Computed values

At the r²SCAN+D4 level, a (100)-oriented surface of KIO2F2 (potassium difluorodioxoiodate) in Pca21, no. 29 (4.1 Å film) shows a calculated E_gap of 4.75 eV. According to HISS, a (010)-oriented film of Tl4InI5 (about 10 Å thick) has a calculated E_gap of 2.61 eV. According to HSE06 hybrid DFT, a (010)-oriented surface of Ir2Rh3 in P21/m, no. 11 (7.6 Å film) has a calculated E_gap of 0.00 eV. At the r2SCAN meta-GGA level, a (001)-oriented surface of Y2GeSb in Cmcm, no. 63 (6.1 Å film) shows a calculated E_gap of 0.00 eV. At the HSE06 hybrid DFT level, ullmannite-type IrSbSe in P213 shows a calculated E_gap of 1.94 eV. At the DFT (PBEsol) level, YOs2Si2 in I4/mmm, no. 139 shows a calculated E_gap of 0.00 eV. At the HSE06 hybrid DFT level, a (110)-oriented surface of Ba3Mg2 in P4/mmm, no. 123 (12.1 Å film) shows a calculated E_gap of 0.00 eV. At the r²SCAN+D3(BJ) level, Cu3AgBr2Cl6 in Cm, no. 8 (remark: doubtful: a missing or small moment may come from starting with too little spin, or none) shows a calculated E_gap of 0.00 eV. At the HSE06 hybrid DFT level, the (100) surface of FeCoGa in I4mm (4.3 Å film) shows a calculated E_gap of 0.00 eV. At the HSE03 level, the (100) surface of SrAgZnSi2 in I-4m2 (8.5 Å film) shows a calculated E_gap of 0.00 eV. At the DFT (PBEsol) level, Sr2SnTe3 in C2/c shows a calculated E_gap of 1.35 eV. At the HSEsol level, a (11-20)-oriented surface of CdIn4Sb4S in R3m, no. 160 (6.8 Å film) shows a calculated E_gap of 0.91 eV. According to HSE06 hybrid DFT, a (100)-oriented surface of Au8ZnAl2 in P-1, no. 2 (9.0 Å film) has a calculated E_gap of 0.00 eV. According to BLYP, Co3Ag2Cu2 in I4mm, no. 107 has a calculated E_gap of 0.00 eV. At the HSE06 hybrid DFT level, TaNi2Al3 in P4/mmm, no. 123 shows a calculated E_gap of 0.00 eV. According to HSE06 hybrid DFT, a (001)-oriented surface of Pb2O3 (dilead trioxide) in Pnma, no. 62 (8.8 Å film) has a calculated E_gap of 1.85 eV. According to HSE06 hybrid DFT, a (11-20)-oriented surface of Ga3Al2PSb4 in R3m, no. 160 (8.5 Å film) has a calculated E_gap of 1.36 eV. In the lab, WMoS2Se2 (alloy, P63/mmc) shows an optical gap of 1.74 eV (nanostructure, UV-Vis absorbance). According to HSE06+D3, an atomically thin sheet of WMoS2Se2 in C2/m, no. 12 (2 layers) has a calculated E_gap of 2.06 eV. At the HSE06 hybrid DFT level, TiNb2Ni3Cu3Al3 in Imm2, no. 44 shows a calculated E_gap of 0.00 eV. According to r²SCAN+rVV10, a (001)-oriented surface of Co2Pt2Ni5 in C2/m, no. 12 (10.8 Å film) has a calculated E_gap of 0.00 eV. According to r2SCAN meta-GGA, the (001) surface of Ba4InO in I41/a (4.5 Å film) has a calculated E_gap of 0.00 eV. At the HSE06+D3(BJ) level, Hf2PtS2Se4 in Cm, no. 8 shows a calculated E_gap of 1.48 eV. According to HISS, a (100)-oriented surface of In2Al3P2As3 in C2, no. 5 (4.5 Å film) has a calculated E_gap of 0.67 eV. At the DFT (PBEsol) level, LuYO4 in Cm, no. 8 shows a calculated E_gap of 3.74 eV.